Computed values

- Li3Ta8Ir8Al3Sn5 (R3m): r2SCAN ρ_calc 13.00 g/cm3, energy relative to competing phases 13 meV atom⁻¹, cohesion energy 6.31 eV per atom
- KB5C (111) surface (P4mm, tetragonal): r2SCAN (remark: may be polar) surface energy σ 1.88 J/m²
- ordered RuGe0.5Si0.5 (Pmma, orthorhombic): r2SCAN ΔEf -0.42 eV per atom
- Ba8Cu4As7O32P (Pm, monoclinic): r2SCAN+U ΔEf -2.22 eV per atom
- TaNdBa2O6 (111) surface (C2/m, monoclinic): the study of adsorption in HSE06 (starting from r2SCAN's structures) ΔE_ads(OH) at the HSE06 level 0.71 eV
- Ca4Ni3V(P2O7)4 (P1): r2SCAN+U G-modulus 38 GPa, Young's modulus 98 GPa
- Y4O5Te (01-13) surface (P-3m1, trigonal): r2SCAN surface energy σ 0.82 J/m²
- LiRbO (Cmce, orthorhombic): HSE06 magnetic moment 0.00 μ_B/atom
- Ta9Au2 (I4/mmm): r2SCAN ΔEf -0.07 eV per atom
- chalcopyrite lithium indium ditelluride, tellurium monovacancy (V_Te): the study of a defect in DD-RSH-CAM (with r2SCAN+rVV10's lattice and size correction) DD-RSH-CAM donor transition level below the conduction band minimum 1.85 eV, acceptor charge transition level (CTL) of the defect above EV in DD-RSH-CAM 2.14 eV, depth of the deepest anion vacancy level from the nearest band edge (DD-RSH-CAM) 0.92 eV
- CdBaKPTe (Cmc2_1, orthorhombic), hydrogen interstitial (H_i): r2SCAN+rVV10 binding energy of a single interstitial H atom -0.65 eV, relaxation volume Ω_rel of an interstitial hydrogen atom 6.9 Å^3, change in total magnetization of the cell upon insertion of one H atom 1 μB
- Pd4Rh3As10P4 (100) surface (P2_1/c, monoclinic), slab: large: r2SCAN adsorption energy of NH3 calculated with the r²SCAN functional -0.81 eV
- Ag5Hg2In5S12O48 (P2/m, monoclinic): HSE06 average volume per atom 14.5 Å³ per atom
- Rh4Y5 (Pnma, orthorhombic): r2SCAN G-modulus 28 GPa, Young's modulus 76 GPa
- BaSrTi2O6 (BST 50/50) (P4/mmm, tetragonal): HSE06 theoretical lowest direct bandgap 3.50 eV, bandgap calculated with spin–orbit coupling (SOC) 3.26 eV; vs experiment: Ba0.5Sr0.5TiO3 (alloy, Pm-3m): optical gap 3.96 eV (film); BaSrTi2O6 (alloy, Pm-3m): smallest direct gap 3.96 eV (film, optical transmittance)
- MgTlLiNaSbSe4 (0001) surface (R3m, rhombohedral): r2SCAN surface energy σ 0.19 J/m²